Simulation summary

1. Ti$_{2}$Te$_{2}$P in R$\bar{3}$m, #166: optB88-vdW atomic volume 23 Å³/atom
2. WMoTe4 in Pmn21: PBE+D3(BJ) atomic volume 25 Å³/atom
3. zinc-blende ZnSe in F-43m: SevenNet-l3i5 (machine-learned potential) atomic volume 24 Å³/atom [expt.: volume 22.76 Å³/atom (diffraction)]
4. ordered Ga$_{0.25}$Al$_{0.75}$N in Pm, #6: PET-OMat-S (machine-learned potential) atomic volume 11 Å³/atom
5. W$_{2}$MoS$_{6}$ in Cm, #8: PBE+D3(BJ) atomic volume 17 Å³/atom
6. Te in P4/mmm, #123: PET-OMat-S (machine-learned potential) atomic volume 33 Å³/atom [expt.: Te (P3121): volume 33.94 Å³/atom (diffraction)]
7. Zn$_{2}$CdO$_{3}$ in Cmc2$_{1}$, #36: SevenNet-l3i5 (machine-learned potential) atomic volume 14 Å³/atom
8. ZrSnSe$_{4}$ in I$\bar{4}$, #82: PET-OMat-S+D3(BJ) (machine-learned potential) atomic volume 30 Å³/atom
9. Fe$_{3}$MnPtNi in P4mm, #99: DFT-PBEsol (remark: doubtful) atomic volume 12 Å³/atom
10. seifertite (SiO$_{2}$): MACE-MPA-0 (machine-learned potential) atomic volume 8 Å³/atom [expt.: SiO2 (P3221): volume 13.03 Å³/atom (diffraction)]
11. In$_{2}$GaAl$_{3}$As$_{6}$ in C2/m, #12: DFT (LDA) atomic volume 19 Å³/atom
12. Mg$_{2}$Zn$_{3}$CdO$_{6}$ in Cm, #8: DFT-PBEsol atomic volume 13 Å³/atom
13. TiVN$_{2}$ in P4/mmm, #123: PET-OMat-S (machine-learned potential) atomic volume 9 Å³/atom
14. PtPdTe$_{4}$ in P2$_{1}$/c, #14: PET-OMAD-S (machine-learned potential) atomic volume 24 Å³/atom
15. Mg$_{3}$SnSi$_{2}$N$_{6}$ in P31m, #157: DFT-PBE atomic volume 12 Å³/atom
16. SbGaSe$_{2}$Te in R3m, #160: PBE+D4 atomic volume 25 Å³/atom
17. Ge$_{3}$C in P3m1, #156: DFT (LDA) atomic volume 17 Å³/atom
18. ordered Mg$_{0.5}$Cd$_{0.25}$Zn$_{0.25}$O in R3m, #160: MACE-MPA-0+D3(BJ) (machine-learned potential) atomic volume 10 Å³/atom
19. ordered Sc$_{0.5}$Al$_{0.5}$BN$_{2}$ in P3m1, #156: PET-MAD-S 1.6 (machine-learned potential) atomic volume 9 Å³/atom
20. zircon-type CaCrO$_{4}$: RPBE atomic volume 15 Å³/atom [expt.: volume 13.89 Å³/atom (diffraction)]
21. fluorite-type MgF$_{2}$: DFT-PBEsol atomic volume 10 Å³/atom [expt.: MgF2 (P42/mnm): volume 10.73 Å³/atom (diffraction)]
22. Cd4Hg2SeS5 in P3m1: DFT-PBEsol atomic volume 25 Å³/atom
23. TaTe$_{4}$ in P4/mcc, #124: PET-MAD-S 1.6 (machine-learned potential) atomic volume 30 Å³/atom [expt.: TaTe4 (P4cc): volume 28.89 Å³/atom (diffraction)]
24. Y$_{2}$AlN$_{3}$ in Immm, #71: DFT-PBEsol atomic volume 13 Å³/atom
25. In$_{3}$PAsSb in P1, #1: DFT-PBE atomic volume 31 Å³/atom
26. FeMo in Pm$\bar{3}$m, #221: DFT-PBEsol atomic volume 13 Å³/atom
27. cubic BaZrO$_{3}$ in Pm$\bar{3}$m, #221: PET-MAD-S 1.6 (machine-learned potential) atomic volume 15 Å³/atom [expt.: volume 14.73 Å³/atom (diffraction)]
28. rock-salt InN in Fm-3m: DFT-PBEsol atomic volume 12 Å³/atom [expt.: InN (P63mc): volume 15.39 Å³/atom (diffraction)]
29. HfZrN2 in P4/mmm: DFT-PBE atomic volume 12 Å³/atom
30. ordered CoAgSi$_{0.5}$Ge$_{1.5}$ in Pm, #6: DFT-PBEsol atomic volume 15 Å³/atom
31. TaNbWSe$_{5}$S in Cm, #8: PBE+D3(BJ) atomic volume 20 Å³/atom
32. TiNbC$_{2}$ in P2/m, #10: DFT-r2SCAN atomic volume 11 Å³/atom